First-principles data

| compound | symmetry | case | functional | calculated minimum vertical band gap [eV] | experimental value |
|---|---|---|---|---|---|
| Pb₄SnSe₄Te | R3̄m | (112̄0) surface plane, 6.5 Å slab | hybrid DFT (HSE06) | 0.254 | bulk Pb4SnSe4Te (alloy, Fm-3m): band gap 0.14 eV (300 K, handbook value) |
| LiScI4 | C2/m | sheet, 1 layer | sX-LDA | 2.373 | - |